Calculated properties

Formula, Symmetry, System, Method, Result, observed
O2Si, "Pna21, no. 33", +1.5% [100]/[010] shear strain, hybrid DFT (HSE06), theoretical Eg (direct) 7.440 eV, "unstrained O2Si (P42/mnm): optical gap 8.75 eV (single crystal, 290 K, optical absorption threshold)"
Ag3InO2, "R-3m, no. 166", at 7.5 gigapascals, optB86b-vdW, average DOS within approximately ±0.2 eV of the Fermi level 0.185 states/eV per atom, -
SnGe2SiO8, Pmmm, +2% uniaxial strain along [010], DFT-PBE, electron effective mass 0.22 mₑ, -
BInPSb, "R3m, no. 160", at 1.5 gigapascals, MACE-MPA-0 (machine-learned potential), wavenumber of the lowest-lying optical phonon at the Brillouin zone centre (negative if imaginary) 64.41 1/cm, -
hexagonal diamond Si, "P63/mmc, no. 194", -, DFT (LDA), theoretical band gap 0.28 eV, "band gap 1.2 eV (4-layer polytype, optical transmission)"
Al5Ni2, "I4/mmm, no. 139", +2.4% [110] uniaxial strain, DFT-PBEsol, unit cell dimension a 2.843 Å; c-axis length 23.99 Å; ρ 4.324 g/cm3; avg. NN distance rNN 2.563 Å; shortest bond length from Al to its first coordination sphere 2.440 Å; longest center-to-vertex distance in the Al coordination polyhedron 2.918 Å, -
Hf2ZrSe6, P-3m1, "+1.6% biaxial strain in the (0001) plane, other dimensions held", DFT (LDA), theoretical Eg (direct) 0.851 eV, -
PtS2Se2Zr, "Pm, no. 6", in the TiPtS2Se2 lattice, HSEsol, theoretical band gap 0.53 eV, -